Calculated properties

r²SCAN+rVV10 predicts that C₇H₆N₂S [P2₁/m] has a volume per atom of 10.3 Å3/atom. Experimentally, it has a volume of 10.90 Å³/atom (294 K, diffraction).